Simulation summary

[HSE06 hybrid DFT] Li3VO4 (space group P2/c, monoclinic): volume per atom = 8.4 A^3/atom; vs experimental value: Li3VO4 (Pmn21): volume = 10.65 Å³/atom (diffraction)
[r2SCAN meta-GGA] SnGe (space group Amm2), -1.5% uniaxial strain along [100]: length of lattice vector a = 5.462 Å, lattice constant b = 10.72 Å, unit-cell parameter c = 6.315 Å, crystal density = 6.876 g/cm³, ⟨dNN⟩ = 2.731 Å, minimum first-shell distance around Sn = 2.753 Å
[GGA-PBEsol] PbZn7O8 (space group P3m1, trigonal): volume per atom = 12.7 A^3/atom
[MACE-MPA-0 (machine-learned potential)] Ru2CoNiAl4 (space group P4/mmm): K0 = 180 GPa
[r2SCAN meta-GGA] Pb6STe5 (space group C2/m, monoclinic): minimum first-shell distance around S = 3.057 Å, d_max from S to its first coordination shell = 3.075 Å
[SevenNet-l3i5 (machine-learned potential)] LaCdPS (space group R-3m, rhombohedral): volume per atom = 25.0 A^3/atom
[GFN1-xTB (tight binding)] Ge5Si5C4 (space group R3m, rhombohedral), external pressure of 4 GPa: N(E) within ~0.4 eV of EF = 0.169 states/eV per atom
[r2SCAN meta-GGA] Zr2MnZn (space group P4/mmm), at 5 GPa: volume per atom = 16.6 A^3/atom
[GGA-PBEsol] Ga4P3Bi (space group I-42m, tetragonal): CBM effective mass = 0.05 m₀
[PET-OMAD-S (machine-learned potential)] Al7PBi2Sb4 (space group R3m, rhombohedral): formation energy per atom = -0.07 eV per atom
[r2SCAN meta-GGA] LiZnCdGaSe4 (space group I-4, tetragonal): computed Eg = 2.05 eV
[evGW@r2SCAN] In4Al2P5As (space group P3m1, trigonal), same cell size and shape as In4Ga2P5As: computed Eg = 1.67 eV
[MACE-MPA-0 (machine-learned potential)] Sc2In3YP6 (space group P3m1, trigonal): c44 = 27.54 GPa, polycrystalline Poisson's ratio ν (Hill average) = 0.321, vL (polycrystal) = 5.287 km/s, aggregate shear-wave velocity VS = 2.716 km/s, ΘD (elastic) = 329.4 K
[BLYP] CdSn5Te6 (space group C2/m, monoclinic): formation energy per atom = -0.29 eV per atom
[SCAN+rVV10] HgHfN2 (space group P3m1): CBM effective mass = 0.14 m₀
[GGA-PBEsol] Sn2BiGaSe2S3 (space group Cm), on the lattice of Sn2BiSbSe2S3: median photon energy hν for optical transitions = 2.781 eV
[HSE12+SOC] Ca2Al3Ga5 (space group P2, monoclinic): N(E) within ~0.2 eV of EF = 0.119 states/eV per atom
[HSE06 hybrid DFT] CsKAl2Pb2 (space group P4mm, tetragonal): computed Eg = 0.00 eV
[r2SCAN meta-GGA] TiBi2AlO6 (space group R3, rhombohedral): formation energy per atom = -2.19 eV per atom
[DFT-LDA] Ti2SSe3, 2D sheet: computed Eg = 0.00 eV
[WC] CoPt3GeSi3 (space group Pm): N(E) within ~0.2 eV of EF = 0.294 states/eV per atom
[HSE06+D3] Hf2PtSe3Te3 (space group Cm, monoclinic), [100] axis strained uniaxially by -0.8%: volume per atom = 26.4 A^3/atom
[r2SCAN+SOC] Sc2FeGa4Sn2 (space group I4/mmm, tetragonal), +0.75% equibiaxial strain in (001): computed Eg = 0.00 eV
[HSE06 hybrid DFT] Sr2LaRuO6 (space group P-1): computed Eg = 2.27 eV